* GaAl₂N₂As (#119): PBEsol B0 133 GPa
* Heusler ScCu₂In: PET-OMAD-S (machine-learned potential) Hill-averaged shear modulus GH 46.33 GPa, isotropic Young's modulus in the Voigt–Reuss–Hill (VRH) scheme 120.6 GPa, elastic constant C11 132.5 GPa, elastic constant C12 85.58 GPa, elastic constant C44 72.89 GPa, Hill-averaged Poisson ratio 0.301
* AuTa (#123): PBEsol (remark: without LO-TO splitting) highest-frequency Γ mode without LO–TO splitting 153 cm-1
* ordered AlP₀.₅As₀.₅ (#115), +3% equibiaxial strain in (001): mBJ calculated Eg (direct) 1.937 eV
* Li₂O (lithium oxide) (#225): PBE Hill-averaged Poisson ratio 0.168, longitudinal wave velocity of the polycrystalline aggregate 9.214 km/s, S-wave velocity of the polycrystalline material 5.822 km/s, elastic-constant Debye temperature TD 944.0 K
* InI (Cmcm), at 1 GPa: PET-OMAD-S (machine-learned potential) Hill-averaged shear modulus GH 11.52 GPa, isotropic Young's modulus in the Voigt–Reuss–Hill (VRH) scheme 29.96 GPa, Hill-averaged Poisson ratio 0.300, longitudinal wave velocity of the polycrystalline aggregate 2.573 km/s, S-wave velocity of the polycrystalline material 1.375 km/s, elastic-constant Debye temperature TD 142.7 K
* Li3Au (Fm-3m), +3% uniaxial strain along [001]: r²SCAN volume per atom 15.3 Å³ per atom; vs measured: unstrained Li3Au (Fm-3m): volume 15.64 Å³/atom (diffraction)
* A15 Nb3Ga (Pm-3n): rSCAN DOS near EF (about ±0.2 eV) 1.436 states/eV per atom
* TiMoSiC (#186): PBEsol formation enthalpy -0.63 eV/atom
* VTaNb₂C₄ (#119): r²SCAN DOS near EF (about ±0.2 eV) 0.431 states/eV per atom, Hill-averaged shear modulus GH 215.9 GPa, isotropic Young's modulus in the Voigt–Reuss–Hill (VRH) scheme 527.6 GPa, elastic constant C11 677.2 GPa, elastic constant C12 136.9 GPa, elastic constant C13 136.6 GPa
* hexagonal tungsten carbide (#187), at 7.5 GPa: PBEsol electron-phonon resistivity at 300 K 10.1 uOhm cm; vs measured: WC (P-6m2) at ambient pressure: resistivity 19.2 μΩ cm (printed as conductivity)
* B2 CoGa: PBEsol B0 204 GPa